InGaN2 (Pmc2_1) was studied in DFT-r2SCAN, where its calculated E_g (direct) equals 0.844 eV. In experiments on In0.5Ga0.5N (alloy, wurtzite, P63mc), the band gap is 1.75 eV (film, 295 K, optical absorption).
Within DFT-r2SCAN, AgAlSe2 (silver aluminium diselenide) (P4_2/m) is found to have a calculated E_g (direct) of 3.119 eV. In the lab, AgAlSe2 (chalcopyrite, I-42d) shows a band gap of 2.55 eV.
La2Zr2O7 (Fd-3m) (-2% biaxial strain in the (001) plane) was studied in DFT-HSE06, where its calculated E_g (direct) equals 5.557 eV, its total energy per atom referenced to zero strain equals 11.45 meV atom⁻¹ and its mean in-plane stress σ_∥ (positive = tensile) equals -6.568 GPa.
Within DD-r2SCANH, β-zinc tetraborate is found to have a calculated E_g (direct) of 9.674 eV.
Within DFT-HSE06, CdHg2Zn2Te5 (R3m) is found to have a calculated E_g (direct) of 0.864 eV.
Within DFT-HSE06, K2ZrCu2S4 (C2/m) is found to have a calculated E_g (direct) of 0.934 eV.
Within HSE06@PBE, h-boron nitride (P6_3/mmc) (-3.6% uniaxial strain parallel to [1-100]) is found to have a calculated E_g (direct) of 4.902 eV. When BN (hexagonal layered, P63/mmc) is measured, the smallest direct gap is 6.36 eV (film, 300 K, photocurrent excitation spectroscopy).
Al4Te4BrClI2 (P1) was studied in LAK, where its calculated E_g (direct) equals 2.466 eV.